## Cs2SnGeI6 (R3m), +1% uniaxial strain along [11-20]
PET-MAD-S 1.6 (machine-learned potential) results
remark: doubtful: the cells may differ in a second way, such as a distortion that only some of them made, so their differences needn't come from the stated change
E_strain: -2.629 meV/atom
σ (uniaxial, tension positive): 0.226 GPa

## CdCoC₄N₄Se₄ (I4̄, #82)
PBEsol+DMFT results
max. long-lived d moment (PM state): 2.693 Bohr magnetons
largest instantaneous d-electron local moment: 2.769 Bohr magnetons

## MgPt2Al (P4/mmm)
LDA results
average volume per atom: 14.6 Å³ per atom

## Ti3Pd5 (P4/mmm), +1.2% uniaxial strain along [100]
SOGGA results
calculated E_gap: 0.00 eV

## MoFe₄Au (F4̄3m, #216)
PBEsol results
remark: doubtful
average volume per atom: 12.2 Å³ per atom

## Fe₂B (I4/mcm, #140), biaxially strained by -1.2% in the (001) plane
r2SCAN+rVV10 results
remark: doubtful
average volume per atom: 9.0 Å³ per atom
observed: unstrained Fe2B (I4/mcm): volume 9.24 Å³/atom (diffraction)

## Ba2HfSTe2Se (Immm), +1.6% biaxial strain in the (010) plane
HSE06 results
longest S bond length in the first coordination shell: 2.522 Å
ε⊥ (normal to the (010) plane): -0.743 %

## Ta3Mn8Cd (P3m1)
MACE-MPA-0 (machine-learned potential) results
average volume per atom: 13.3 Å³ per atom